GW (G0W0@PBE) predicts that wurtzite BN has a calculated band gap E<sub>g</sub> of 6.9 eV. In experiments on BN (hexagonal, P63/mmc), the band gap is 5.9 eV (direct).

HSE03 predicts that tetragonal BaCaTi<sub>2</sub>O<sub>6</sub> [I-42m] (+1.2% (100) biaxial strain) has a calculated band gap E<sub>g</sub> of 3.2 eV.

DFT-r2SCAN predicts that orthorhombic KScHf<sub>2</sub>O<sub>6</sub> [Amm2] has a calculated band gap E<sub>g</sub> of 3.9 eV.

LAK gives WMoSe2Te2 [P-6m2] a calculated band gap E<sub>g</sub> of 0.7 eV.

rSCAN predicts that trigonal Ta<sub>2</sub>Se<sub>3</sub>Te [P3m1] has a calculated band gap E<sub>g</sub> of 0.0 eV.

DFT-PBEsol predicts that tetragonal YRu<sub>2</sub>Ge<sub>2</sub> [I4/mmm] has a calculated band gap E<sub>g</sub> of 0.0 eV.

DFT-r2SCAN gives trigonal Zn<sub>6</sub>SeTe<sub>5</sub> [P3m1] a calculated band gap E<sub>g</sub> of 1.2 eV.

DFT (LDA) predicts that TiSnTaS6 [P3m1] (+2% biaxial strain in the (0001) plane) has a calculated band gap E<sub>g</sub> of 0.0 eV.

DFT-PBEsol predicts that tetragonal Li<sub>2</sub>GeWO<sub>6</sub> [P4/m] (cell parameters taken from Li<sub>2</sub>PbWO<sub>6</sub>) has a calculated band gap E<sub>g</sub> of 0.7 eV.

DFT-HSE06 gives monoclinic SiGe<sub>5</sub>N<sub>8</sub> [Pm] a calculated band gap E<sub>g</sub> of 3.9 eV.

HSE06@PBE predicts that trigonal MgCd<sub>3</sub>Zn<sub>2</sub>S<sub>6</sub> [P3m1] has a calculated band gap E<sub>g</sub> of 2.3 eV.

r2SCAN+D3(BJ) gives InAl2As2Sb [Imm2] a calculated band gap E<sub>g</sub> of 0.9 eV.

DFT-PBEsol gives trigonal InGa<sub>2</sub>Al<sub>3</sub>N<sub>6</sub> [P3m1] (uniaxially strained by -3% along [0001], zero transverse strain) a calculated band gap E<sub>g</sub> of 1.5 eV.

PBE0@PBE gives trigonal CdHgS<sub>2</sub> [P3m1] (-0.75% (0001) biaxial strain) a calculated band gap E<sub>g</sub> of 1.9 eV.

DFT-HSE06 gives InGaP2 [Pmn21] (Pm order with 50% unlike pairs) a calculated band gap E<sub>g</sub> of 1.7 eV. In experiments on InGaP2 (alloy, F-43m), the band gap is 1.9 eV (295 K).

HSE06@PBE predicts that a free-standing 2D crystal of HfSeO has a calculated band gap E<sub>g</sub> of 1.9 eV.